First-principles data

tellurite (TeO₂)
functional: mBJ
calculated lowest direct bandgap: 3.311 eV
measured: optical gap = 3.7 eV (optical absorption)

Ag1 Mn1 S2 (R3m, rhombohedral)
functional: SevenNet-l3i5 (machine-learned potential)
remark: without LO-TO splitting
top zone-centre optical mode: 287 cm⁻¹